Calculated properties

With PET-MAD-S 1.6 (machine-learned potential), we obtain for Zn3InAlO6 (zinc indium aluminum oxide) [No. 160] (+1% [0001] uniaxial strain) (remark: without LO-TO splitting) a top zone-centre optical mode of 703 1/cm.
Calculations on K2NaWF6 [Fm-3m] with PET-OMat-S (machine-learned potential) yield a bulk modulus of 39 GPa.
With DFT-PBE, we obtain for Zr2Nb2Si3Ge [No. 6] a N(E) within ~0.2 eV of EF of 0.490 states/eV per atom.
Calculations on ZrGe3O8 [No. 13] (P2/c atomic arrangement with 25% mixed pairs) with r2SCAN0 (remark: doubtful: it includes the strain energy of another functional's geometry) yield an E − E(C222 ordering) of -20.66 meV/atom.
Calculations on zinc-blende NbN with DFT (LDA) (remark: doubtful: it includes the strain energy of another functional's geometry) yield a total energy with respect to the P63/mmc structure of 519.1 meV/atom.
Calculations on ScAlO3 (scandium aluminum oxide) [No. 161] with LAK yield a calculated VBM–CBM gap of 5.41 eV.
With PBE+D3(BJ), we obtain for InNbP2I2 [No. 10] a V/N of 25.9 Å³/atom.
Calculations on La2ScAlO6 (lanthanum scandium aluminum oxide) [No. 123] with MACE-MPA-0 (machine-learned potential) yield a lowest ω_opt(Γ) (< 0 if imaginary) of -94.71 1/cm.
Calculations on L12-ordered Fe3Pd with revPBE yield a N(E) within ~0.2 eV of EF of 1.127 states/eV per atom, a spin polarization near the Fermi level of -77.34 %, a Hill shear modulus of 15.50 GPa, an isotropic Young's modulus in the Voigt–Reuss–Hill (VRH) scheme of 45.04 GPa, an elastic stiffness c11 of 160.3 GPa and an elastic stiffness c12 of 159.8 GPa.
With GW (G₀W₀@PBE), we obtain for Cu2CN2 [I4/mmm] (-2.25% biaxial strain in the (100) plane) a calculated Eg^dir of 2.023 eV.
With DFT-r2SCAN, we obtain for Sn5GeSi4 [Imm2] (remark: doubtful: it includes the strain energy of another functional's geometry) a formation energy from the elements of 0.13 eV/atom.
With MACE-MPA-0 (machine-learned potential), we obtain for LaLuAl2O6 [P-3m1] (+2.25% biaxial strain in the (11-20) plane, other dimensions held) an E(ε) − E(0) of 13.23 meV/atom and a mean in-plane normal stress in the tension-positive convention of 7.132 GPa.
With DFT-PBEsol, we obtain for KSbO3 [No. 62] (biaxial ε∥ = +1.2%, (100) plane) (remark: doubtful: the gap is so narrow that the bands may be crossed or inverted) a calculated Eg^dir of 0.140 eV.
Calculations on Sb2Se2Te [No. 166] with PBE+D3(BJ) (remark: doubtful: the gap is so narrow that the bands may be crossed or inverted) yield a calculated VBM–CBM gap of 0.14 eV.
Calculations on Li2VNbO6 (lithium vanadium niobium oxide) [No. 148] with PET-OMAD-S (machine-learned potential) yield an elastic stiffness c44 of 102.6 GPa, a ν_VRH of 0.225, a vL (polycrystal) of 7.979 km s⁻¹, a polycrystalline transverse sound velocity of 4.755 km s⁻¹ and an elastic Debye temperature θD of 732.2 K.
Calculations on beta-HgS with DFT-PBEsol yield a V/N of 25.5 Å³/atom. In experiments on it, the volume is 25.05 Å³/atom (diffraction).
Calculations on Au2CuInSn4 [P2/m] with DFT-PBEsol yield a N(E) within ~0.2 eV of EF of 0.408 states/eV per atom.
Calculations on gamma-Si3N4 [Fd-3m] with PBEsol+D3(BJ) (remark: doubtful: it includes the strain energy of another functional's geometry) yield a formation energy from the elements of -1.24 eV/atom. In the lab, it shows a formation enthalpy of -776 kJ/mol (powder, oxide melt drop solution calorimetry).
Calculations on CoNiSi2 [Pmn21] (+3% biaxial strain in the (100) plane) with DFT-PBEsol yield a V/N of 11.7 Å³/atom.
Calculations on HfFe6Ga6 intermetallic [No. 71] (biaxial ε∥ = +3%, (001) plane) with WC yield a N(E) within ~0.4 eV of EF of 0.572 states/eV per atom, a spin polarization near the Fermi level of -25.84 % and a largest on-site spin moment of 1.969 μ_B.
Calculations on Hf2SSe3 [P3m1] with HSEsol yield a calculated Eg^dir of 1.955 eV. Measurements on Hf2SSe3 (alloy, P-3m1) find a band gap of 1.35 eV (300 K, optical absorption edge).
Calculations on Zn4GeSiO8 [No. 82] with DFT-PBEsol yield a lowest ω_opt(Γ) (< 0 if imaginary) of 93.04 1/cm.
With MS2, we obtain for RhCo intermetallic [No. 187] (biaxial ε∥ = +1%, (0001) plane) a N(E) within ~0.2 eV of EF of 0.915 states/eV per atom, an average Fermi velocity of 3.997 10⁵ m/s, a spin polarization near the Fermi level of -41.70 % and a largest on-site spin moment of 2.117 μ_B.
Calculations on AgGaSeS [No. 24] with MACE-MPA-0 (machine-learned potential) yield a formation energy from the elements of -0.49 eV/atom.